- YLuTaNbO8 [P2]: HSEsol theoretical Eg 5.05 eV
- Ag8Rb2Te3Se3 [Pmm2, No. 25]: r2SCAN meta-GGA (remark: doubtful: it includes the strain energy of another functional's geometry) E_f -0.37 eV atom⁻¹
- Si5C3 [P-43m, No. 215], biaxial ε∥ = +3%, (001) plane: DFT (PBE) mean atomic volume 13.2 Å³/atom
- ZrSi4C5 [I-4]: DFT (PBEsol) bulk modulus 200 GPa
- Si6CGe5 [P3m1, No. 156], +3% equibiaxial strain in (0001), other strain components zero: DFT-LDA DOS near EF (about ±0.4 eV) 0.075 states/eV per atom
- Ge2ZrNbO6 [Pmm2, No. 25]: r2SCAN meta-GGA mean atomic volume 13.7 Å³/atom
- ordered AlAs0.5Sb0.5 [R3m, No. 160], biaxial ε∥ = -0.8%, (0001) plane: PET-OMat-S+D3(BJ) (machine-learned potential) (remark: without LO-TO splitting) highest phonon wavenumber at q = 0 (without LO–TO splitting) 366 1/cm
- NiPtSi2 [Pmn21, No. 31], biaxial ε∥ = -1.6%, (100) plane: r2SCAN meta-GGA DOS near EF (about ±0.2 eV) 0.248 states/eV per atom
- ZrGeO4 [I-4m2, No. 119]: DFT (PBE) bulk modulus 166 GPa; vs experiment: ZrGeO4 (I41/a): bulk modulus = 238 GPa
- ordered Si0.5Ge0.375Sn0.125 [Pm, No. 6]: GFN1-xTB (tight binding) mean atomic volume 23.9 Å³/atom
- ordered Ge1.5Si1.5N4 [C2, No. 5]: SevenNet-0 (machine-learned potential) lowest zone-centre optic mode frequency (negative when imaginary) 170.2 1/cm
- BAl3As4 [Amm2], Imm2 order: DFT (PBE) (remark: doubtful: it includes the strain energy of another functional's geometry) E_f -0.21 eV atom⁻¹
- CoCdBr4, sheet, biaxial in-plane strain ε = -2%: DFT (PBE) average nearest-neighbour interatomic distance 2.638 Å, separation of the outermost nuclei along the surface normal 3.121 Å, distance from cadmium to the closest atom in its first coordination shell 2.772 Å, first-shell Cd bond distance (max.) 2.774 Å
- ordered GaP0.2As0.8 [R3m, No. 160], biaxial ε∥ = +1.5%, (0001) plane: TPSS directional harmonic mean hole mass ⟨1/mh*⟩⁻¹ 0.114 m_e
- WS2 [P63/mmc, No. 194], biaxial ε∥ = -2%, (0001) plane: GFN1-xTB (tight binding) mean atomic volume 16.5 Å³/atom; vs experiment: unstrained WS2 (P63/mmc): volume = 17.68 Å³/atom (diffraction)
- scheelite-type TcAgO4 [I41/a, No. 88], under an applied pressure of 3 GPa: DFT (PBEsol) directional harmonic mean hole mass ⟨1/mh*⟩⁻¹ 2.000 m_e
- cubic SrSnO3 [Pm-3m], +2% uniaxial strain along [111], other dimensions held: DFT-LDA conduction-band effective mass 0.15 m_e
- Cd6Se5Te [P3m1, No. 156]: DFT (PBE) C44 12.11 GPa, Poisson's ratio (Voigt–Reuss–Hill average) 0.353, longitudinal acoustic velocity (polycrystalline average) 3.365 km/s, transverse wave speed cT in a polycrystalline solid 1.604 km/s, elastic-constant Debye temperature TD 171.4 K
- HfO2 [P42/nmc, No. 137], biaxial ε∥ = +2.25%, (001) plane: DFT (PBE) lowest zone-centre optic mode frequency (negative when imaginary) -72.10 1/cm
- SiO2 [P6222, No. 180], biaxial ε∥ = -1%, (11-20) plane: r2SCAN meta-GGA (remark: doubtful) directional harmonic mean hole mass ⟨1/mh*⟩⁻¹ 2.413 m_e
- SnCa6GeO2 [P4/mmm, No. 123], 67% unlike-species pairs, P4/mmm ordering: PET-OMat-S (machine-learned potential) energy difference ΔE with respect to the Fm-3m ordered configuration -1.638 meV/atom
- Mo2WN3 [C2/m, No. 12]: SevenNet-0 (machine-learned potential) bulk modulus 364 GPa
- Al12MoTaTi2 [P4/mmm, No. 123], [110]–[001] shear strain: +4.5%: PET-MAD-S 1.6 (machine-learned potential) ΔE vs. the undeformed cell 9.892 meV/atom, stress in shear 4.589 GPa
- Be2K2AsSb [P-6m2, No. 187]: DFT (PBEsol) lowest zone-centre optic mode frequency (negative when imaginary) 53.03 1/cm